[PBE0] hexagonal Sc3In (space group No. 194): Sc spin magnetic moment m_s = 0.36 Bohr magnetons; vs experiment: ordered moment = 0.045 μB (for Sc, zero-field magnetization extrapolated to T = 0)
[HSE06] tephroite (Mn2SiO4): c33 = 252 GPa, c44 = 51.5 GPa, c66 = 39.9 GPa